First-principles data

Ru2CoPtSi8 (P2/m, No. 10) by r2SCAN => density of states within about 0.4 eV of the Fermi level 0.379 states/eV per atom
Ti2NbC3 (Immm) by PBEsol => density of states within about 0.4 eV of the Fermi level 0.273 states/eV per atom, Drude plasma energy (mean over directions) 5.250 eV, resistivity times mean free path, ρλ (mean over directions) 11.16 10⁻¹⁶ Ω m², energy of mixing from TiC and NbC in the Fm-3m structure -34.48 meV/atom
Cu2Ga2S3Se (C2, No. 5), neutral copper vacancy, supercell size: 32 atoms, reference: pure elements by PBEsol => formation energy 0.73 eV
indium(I) iodide(001) surface (Cmcm, No. 63), 9.3-Å-thick slab by PET-OMat-S (machine-learned potential) => surface energy 0.10 J/m2
wurtzite gallium(III) phosphide(10-10) surface, 13.4-Å-thick slab by rSCAN => ionization energy 5.57 eV; vs experimental value: GaP (F-43m): ionisation energy = 6.01 eV
nickel monosilicide, (100) thin film, ~8 Å thick, outermost Si replaced by Al by LDA => work function 4.33 eV
LiBeAs (P4/nmm), (100) surface, 3.7 Å film by HSE06 => electron affinity 2.25 eV
In4B4N4As3P (P3m1) by PET-OMat-S (machine-learned potential) => bulk modulus 110 GPa
Zn3SSe2 (P3m1), (11-20) surface, 6.0 Å film by PBE => calculated band gap 2.07 eV
WSSe (P-6m2, No. 187), neutral tungsten vacancy (next to 6 Se), calculated in a cell of 24 atoms by PBE0 => net spin moment of the cell 0.000 μB, largest spin moment on one atom 0.000 μB
InGaAlAs3 (Pm, No. 6) by r2SCAN => formation energy -0.47 eV/atom
SrZnPF, (100) thin film, ~8 Å thick, outermost Zn replaced by Mg by PBE => mean distance to the nearest neighbour 2.411 Å, height between the outermost atoms 6.371 Å, distance from a replaced site to the nearest atom of the rest of the film 2.409 Å
wurtzite magnesium telluride (P6_3mc, No. 186), at a (0001) biaxial strain of -0.75% by PBE => lattice constant a 4.572 Å, lattice constant c 7.547 Å; vs experimental value: unstrained MgTe (wurtzite, P63mc): a = 4.52, c = 7.33 Å
ruthenium aluminide (P4/mmm, No. 123), neutral ruthenium vacancy, 32-atom supercell at -2.4% (001) epitaxial strain by PBEsol => mean outward shift of the defect site's first shell of neighbours -0.010 Å, largest shift of a host atom 0.016 Å
Ru3Rh (Pmmn, No. 59) by SevenNet-l3i5 (machine-learned potential) => volume 14.0 Å³/atom
tantala(010) surface (Cmmm, No. 65), 6.6-Å-thick slab by PBE0@PBE => calculated smallest direct gap 5.378 eV; vs experimental value: bulk Ta2O5 (Amm2): band gap = 4.0 eV (powder, diffuse reflectance)